DFT results

crystal, space group, case, theory, remark, volume [Å³/atom], expt.
MgPt₂In, "P4/mmm, #123", -, PBEsol, -, 16.3, -
CsRbC2N2, Pmm2, -, r2SCAN0, -, 28.9, -
NaTlFe₂Te₄, "C2, #5", -, r²SCAN, doubtful: it relaxed to a cell whose proportions differ from the given one's by over 8%, 31.9, -
MoPAs, "Cmc2₁, #36", under biaxial strain of -2.25% in the (001) plane, BEEF-vdW, -, 15.6, -
Cd₃Zn₃SeTe₅, "P3m1, #156", at a pressure of 1 GPa, r2SCAN0, -, 30.0, -
BaSiSe₃, "C2/m, #12", -, PBEsol, -, 27.7, -
PbGe, "Imm2, #44", -, LDA, -, 29.1, -
ordered Ta₃Se₀.₅S₀.₅, "Pm3̄, #200", -, r²SCAN, -, 16.8, -
Cs2PtH6, Fm-3m, -, PBEsol, -, 19.3, -
lead diselenide, "Pa3̄, #205", under biaxial strain of +1.2% in the (111) plane, PBEsol, -, 30.5, -
Pb2SeTe, Pmmn, -, SevenNet-l3i5 (machine-learned potential), -, 32.9, -
LiAgGa₂S₄, "I4̄, #82", -, r²SCAN, -, 20.8, -
strontium nitride, "C2/m, #12", -, HSE06, -, 21.2, -
W₂TiSi₂C₅, "R3m, #160", [0001] axis strained uniaxially by +1%, r²SCAN, -, 11.9, -
Ti₂V₂W₃, "R3̄m, #166", -, HSE06, -, 15.2, -
Ta₂V₃Fe, "R3̄m, #166", -, PBEsol, -, 14.1, -
Ca₄Ni, "Pm3̄m, #221", -, PET-OMat-S (machine-learned potential), -, 34.3, -
YAlGe, "P6̄2m, #189", -, PBEsol, -, 19.8, YAlGe (Cmcm): volume = 20.31 Å³/atom (diffraction)
Y₂PdZnO₆, "R3̄, #148", -, MACE-MPA-0 (machine-learned potential), -, 12.3, -
LaBiGa2O6, R3, -, r²SCAN, -, 11.9, -
ordered GeS₀.₅Te₁.₅, "Cm, #8", -, r2SCAN+D3(BJ), -, 33.7, -
ordered SrNiSi₂.₅Ge₀.₅, "Amm2, #38", -, MACE-MPA-0 (machine-learned potential), -, 17.8, -
ScPt₂Zn, "P4/mmm, #123", -, optB88-vdW, -, 16.3, -
Sr2OIBr, Ima2, -, r2SCANh, -, 30.2, -